{"compound": "rhombohedral TaNbCN", "space_group": "R-3m", "system": "uniaxial [0001] strain of +1.2%", "method": "PET-OMat-S (machine-learned potential)", "V/N [Å^3/atom]": 11.3}
{"compound": "cubic Ta2MoOs", "space_group": "Fm-3m", "method": "MACE-MPA-0 (machine-learned potential)", "Hill-averaged shear modulus G_H [GPa]": 145.5, "VRH Young's modulus [GPa]": 383.0, "elastic modulus C11 [GPa]": 591.9, "elastic modulus C12 [GPa]": 223.7, "elastic modulus C44 [GPa]": 124.3, "Poisson's ratio (Hill)": 0.316}
{"compound": "tetragonal Nb5Se2", "space_group": "I4/mmm", "method": "r2SCAN+D3(BJ)", "E_f [eV/atom]": -0.53}
{"compound": "Sn2ZrS4Se2", "space_group": "C2/m", "method": "HSE06+D3(BJ)", "remark": "doubtful: it includes the strain energy of another functional's geometry", "E_f [eV/atom]": -0.87}
{"compound": "monoclinic C3H5AuClN", "space_group": "P2_1/m", "method": "rVV10", "V/N [Å^3/atom]": 12.1}
{"compound": "trigonal AgGaP2Se6", "space_group": "P-31c", "system": "-0.5% isotropic strain within the (0001) plane", "method": "r2SCAN+D3(BJ)", "remark": "doubtful", "hole conductivity effective mass (directional harmonic mean) [mₑ]": 0.927}
{"compound": "tetragonal K2ZrBr5Cl", "space_group": "I4mm", "method": "DFT-HSE06", "ρ_calc [g/cm^3]": 3.285, "mean nearest-neighbour distance [Å]": 2.837, "a-axis length [Å]": 7.622, "c [Å]": 10.52, "mean K-site bond distance (CN = 12) [Å]": 3.781}
{"compound": "triclinic CdGa2S2Se2", "space_group": "P1", "method": "DFT-PBEsol", "remark": "doubtful", "hole conductivity effective mass (directional harmonic mean) [mₑ]": 0.384}
{"compound": "monoclinic Cs2BaZn2S4", "space_group": "C2/m", "method": "DFT-HSE06", "computed direct band gap [eV]": 3.296}
{"compound": "tetragonal Nb4P5", "space_group": "I4/m", "method": "MACE-MPA-0 (machine-learned potential)", "bulk elastic modulus [GPa]": 116}
{"compound": "cubic Co3Ga", "space_group": "Pm-3m", "system": "+2% isotropic strain within the (001) plane", "method": "DFT-r2SCAN", "net magnetization [μB/atom]": 1.19}
{"compound": "Ca2Ir4ZnSi3", "space_group": "P-4m2", "method": "DFT-r2SCAN", "V/N [Å^3/atom]": 16.9}
{"compound": "tetragonal TaPd2Cu", "space_group": "P4/mmm", "method": "PET-OMat-S (machine-learned potential)", "remark": "without LO-TO splitting", "ω_max(Γ) [cm-1]": 209}
{"compound": "tetragonal CS2", "space_group": "P4_2/mnm", "system": "+0.75% isotropic strain within the (001) plane", "method": "r2SCAN+D3(BJ)", "remark": "without LO-TO splitting", "ω_max(Γ) [cm-1]": 1544, "experiment": "unstrained CS2 (Cmce): highest zone-centre phonon = 1530 cm⁻¹ (ATR infrared)"}
{"compound": "tetragonal Ce2CoRuSi2", "space_group": "P-4m2", "method": "MACE-MPA-0 (machine-learned potential)", "elastic modulus C44 [GPa]": 10.62, "Poisson's ratio (Hill)": 0.325, "aggregate compressional wave velocity V_P [km/s]": 3.817, "isotropic aggregate V_S [km/s]": 1.944, "θ_D from the mean sound velocity [K]": 242.5}
{"compound": "tetragonal Rb2TiWN4", "space_group": "I-4", "system": "using the K2TiWN4 cell parameters", "method": "DFT-PBEsol", "elastic modulus C11 [GPa]": 144.2, "elastic modulus C12 [GPa]": 54.22, "elastic modulus C13 [GPa]": 61.58, "elastic modulus C33 [GPa]": 91.66, "elastic modulus C44 [GPa]": -50.16}
{"compound": "A15 V3Sn", "space_group": "Pm-3n", "system": "-1.5% biaxial strain in (111), no Poisson relaxation", "method": "r2SCAN+SOC", "computed band gap E_g [eV]": 0.00, "experiment": "unstrained V3Sn (Pm-3n): band gap = 0 eV (a metal, no gap)"}
{"compound": "monoclinic BaZnGeS4", "space_group": "P2_1/m", "method": "PET-OMAD-S (machine-learned potential)", "remark": "without LO-TO splitting", "ω_max(Γ) [cm-1]": 421}
{"compound": "orthorhombic FeNi7B4", "space_group": "Cmm2", "system": "strained +1.5% in shear between [001] and [010]", "method": "DFT-HSE06", "electronic density of states near the Fermi level (within about 0.4 eV) [states/eV per atom]": 0.238, "near-E_F spin polarization [%]": -11.50, "maximum site-projected spin moment [μ_B]": 3.030}
{"compound": "MgK2SiSe4", "space_group": "I-42m", "method": "DFT-r2SCAN", "lowest Γ-point phonon frequency excluding acoustic modes (imaginary reported as negative) [cm-1]": 47.28}
{"compound": "monoclinic Rb2K2AgAuP2", "space_group": "Pm", "system": "-0.75% isotropic strain within the (010) plane", "method": "DFT-HSE06", "V/N [Å^3/atom]": 29.9}
{"compound": "Cs2NaYbCl6", "space_group": "Fm-3m", "method": "DFT-HSE06", "remark": "doubtful", "hole conductivity effective mass (directional harmonic mean) [mₑ]": 1.890}
{"compound": "hexagonal WN", "space_group": "P6_3mc", "method": "PET-OMAD-S (machine-learned potential)", "Hill-averaged shear modulus G_H [GPa]": 112.1, "VRH Young's modulus [GPa]": 300.5, "ΔE relative to Pnma [meV per atom]": 148.4, "Poisson's ratio (Hill)": 0.340, "aggregate compressional wave velocity V_P [km/s]": 5.688, "isotropic aggregate V_S [km/s]": 2.803, "experiment": "WN (phase not stated): Young's modulus = 390 GPa (single crystal)"}
{"compound": "cubic VFeCoGa", "space_group": "F-43m", "system": "uniaxially strained by +1.6% along [001], zero transverse strain", "method": "SevenNet-l3i5 (machine-learned potential)", "energy relative to the unstrained structure [meV per atom]": 2.118, "uniaxial stress (tension positive) [GPa]": 3.536}
{"compound": "rhombohedral InGaAl5P7", "space_group": "R3m", "system": "+1% isotropic strain within the (0001) plane", "method": "revPBE0", "computed band gap E_g [eV]": 2.67}
{"compound": "trigonal SnPt2S3Se3", "space_group": "P3m1", "system": "-2.4% biaxial strain in (0001), no Poisson relaxation", "method": "EV93", "computed direct band gap [eV]": 1.154}
{"compound": "orthorhombic La3RuSn", "space_group": "Fmmm", "method": "PET-OMat-S (machine-learned potential)", "remark": "without LO-TO splitting", "ω_max(Γ) [cm-1]": 160}
{"compound": "tetragonal MoRh6Sn", "space_group": "P4/mmm", "system": "-2% isotropic strain within the (001) plane", "method": "SevenNet-0 (machine-learned potential)", "energy relative to the unstrained structure [meV per atom]": 9.178, "mean biaxial stress (tension positive) [GPa]": -5.170}
{"compound": "Mo2S2SeTe", "system": "sheet", "method": "r2SCAN+rVV10", "remark": "doubtful", "hole conductivity effective mass (directional harmonic mean) [mₑ]": 0.650}
{"compound": "rhombohedral In3Ga4SbAs6", "space_group": "R3m", "system": "+1% isotropic strain within the (0001) plane", "method": "DFT-r2SCAN", "out-of-plane strain ε_⊥ for the (0001) orientation [%]": -0.504}
{"compound": "orthorhombic HfTi2VO8", "space_group": "C222", "system": "+1.6% biaxial strain in (100), no Poisson relaxation", "method": "DFT (LDA)", "electronic density of states near the Fermi level (within about 0.4 eV) [states/eV per atom]": 0.331, "near-E_F spin polarization [%]": 86.73, "maximum site-projected spin moment [μ_B]": 0.880}
{"compound": "tetragonal Ca2Ni2O5", "space_group": "P4/mmm", "system": "+3.6% isotropic strain within the (110) plane", "method": "DFT-PBEsol", "V/N [Å^3/atom]": 11.5}